Computed values

According to r²SCAN, TiSi₄C₅ in Imm2 (remark: doubtful) has a hole mass (harmonic mean over directions) of 0.904 m_e.
At the DFT-LDA level, GaAl₄BAs₆ in Cm (remark: doubtful: it includes the strain energy of another functional's geometry) shows an energy of formation of -0.29 eV/atom.
According to PET-OMat-S (machine-learned potential), NiLi₃ in P4/mmm has a volume of 14.4 Å³/atom.
At the HSE level, Hf₃Cu₂Zn in P4/mmm shows a density of states within about 0.2 eV of the Fermi level of 0.425 states/eV per atom, a spin polarisation near the Fermi level of -21.76 % and a largest spin moment on one atom of 0.497 μB.
At the r²SCAN level, Si₃Ge₇ in R3m shows a lowest optical phonon at the zone centre (negative if imaginary) of 52.17 cm⁻¹.
At the B3LYP level, KVI3 in P63/mmc (remark: not the ground state) shows a computed band gap of 3.60 eV.
At the PET-OMat-S (machine-learned potential) level, Mg₃BN₃ in P4/mmm ((001) biaxial strain, ε = +3%) shows an energy relative to the unstrained cell of 13.74 meV/atom and a mean in-plane stress, positive in tension of 6.325 GPa.
According to PET-OMat-S (machine-learned potential), MgTiPtZn in F-43m has a volume of 15.9 Å³/atom.
At the PET-OMAD-S (machine-learned potential) level, Zr₆WPt in I4/mmm (at 1.5 GPa) (remark: without LO-TO splitting) shows a top optical phonon of 194 cm-1.
According to GW (G0W0@r²SCAN), Au₃AlGa₂O₆ in C2/m (same cell size and shape as Ag₃AlGa₂O₆) has a computed band gap of 1.21 eV.
At the r²SCAN level, HfSc3Ta4Ga4 in I4mm (-4.5% uniaxial strain along [100]) shows a volume of 18.6 Å³/atom.
According to PET-OMAD-S (machine-learned potential), HfTi₃P₄ in Pm3̄m has a longitudinal speed of sound in a polycrystal of 6.509 km/s, a transverse speed of sound in a polycrystal of 3.562 km/s and an elastic Debye temperature of 472.1 K.
According to r²SCAN, AgGa₂SbTe₂ in I4̄m2 (remark: without LO-TO splitting) has a top optical phonon of 222 cm-1.
At the HSE level, Ni₄GeSi in P4mm shows a density of states within about 0.2 eV of the Fermi level of 0.130 states/eV per atom.
At the PET-OMAD-S (machine-learned potential) level, Cs₂Ag₂Cd₂Te₃Se in C2 shows a bulk modulus of 23 GPa.
According to r²SCAN+rVV10, MoAlOCl₄ in C2/m has a density of states within about 0.2 eV of the Fermi level of 0.291 states/eV per atom and a spin polarisation near the Fermi level of -57.36 %.
At the HSE level, BaTiP₂O₈ in P3̄m1 (remark: doubtful) shows a mean electron mass of 1.22 m_e.
At the HSE level, SnPb₃ in P4̄m2 shows a density of states within about 0.4 eV of the Fermi level of 0.179 states/eV per atom, a highest zone-centre vibration of the computed cell of 141.1 cm⁻¹ and an energy of mixing from Sn and Pb in the Fd-3m structure of 23.38 meV/atom.
At the AK13 level, CsCuCdTe₂ in Cmme (remark: doubtful) shows a hole mass (harmonic mean over directions) of 1.167 m_e.
At the r²SCAN level, SrCa₂In₃Bi₆ in C2/m shows a bulk modulus of 41 GPa.
At the r²SCAN level, BaAlGaSe₄ in Ama2 shows a lattice constant a of 11.48 Å, a lattice constant b of 11.44 Å, a lattice constant c of 6.251 Å, a density of 4.449 g/cm³ and a mean distance to the nearest neighbour of 2.540 Å.
According to DFT-LDA, Ga₂Al₂As₃Bi in Cmm2 has a shear modulus (Hill average) of 35.52 GPa, a Young's modulus (Hill average) of 90.29 GPa, a Poisson's ratio (Hill average) of 0.271, a longitudinal speed of sound in a polycrystal of 4.591 km/s, a transverse speed of sound in a polycrystal of 2.574 km/s and an elastic Debye temperature of 294.5 K.
According to HSE, Rb₂CsKAg₄S₄ in C2/m (remark: without LO-TO splitting) has a top optical phonon of 269 cm-1.
At the r²SCAN level, POBr in P4/nmm (remark: doubtful: it includes the strain energy of another functional's geometry) shows an energy of formation of -0.45 eV/atom.
At the GGA-PBEsol level, Mn2FeCoAl8 in I4/mmm shows a lattice constant a of 4.247 Å, a lattice constant c of 16.98 Å, a density of 4.777 g/cm³ and a mean distance to the nearest neighbour of 2.489 Å.
According to MACE-MPA-0+D3(BJ) (machine-learned potential), Mg2ZnCdPt2O8 in Imm2 (+1% uniaxial strain along [010], other dimensions held) has an energy relative to the unstrained cell of 0.977 meV/atom and a uniaxial stress, positive in tension of 2.653 GPa.
At the HSEsol level, Mg₂Ge₄Te₂SSe₃ in Cm shows a computed band gap of 0.60 eV.
At the GGA-PBEsol level, LaSiAl in P6₃/mmc (remark: doubtful) shows a density of states within about 0.2 eV of the Fermi level of 0.262 states/eV per atom and a Drude plasma energy (along c) of 2.069 eV. In the lab, LaSiAl (I41md) shows a plasma energy of 1.49 eV (single crystal, 295 K, infrared reflectivity).
At the r²SCAN level, Ta₂NbGe₂ in P4/mbm shows an energy of formation of -0.36 eV/atom.
At the GGA-PBEsol level, Zr₂Cu₄Si₃Ge in Amm2 (remark: doubtful: it relaxed to a cell whose proportions differ from the given one's by over 8%) shows a density of states within about 0.4 eV of the Fermi level of 0.265 states/eV per atom, a shear modulus (Hill average) of 68.02 GPa, a Young's modulus (Hill average) of 177.7 GPa, a highest zone-centre vibration of the computed cell of 525.7 cm⁻¹, an energy of mixing from ZrCu2Si2 and ZrCu2Ge2 in the I4/mmm structure of 2.307 meV/atom and a Poisson's ratio (Hill average) of 0.306.
At the r²SCAN+SOC level, TiZrTa₂Ge₂ in I4mm shows a volume of 17.9 Å³/atom.
According to HSE12s, ScRhFeCd in I4̄m2 (remark: doubtful: it relaxed to a cell whose proportions differ from the given one's by over 8%) has a density of states within about 0.4 eV of the Fermi level of 0.470 states/eV per atom, a spin polarisation near the Fermi level of -22.91 % and a largest spin moment on one atom of 3.422 μB.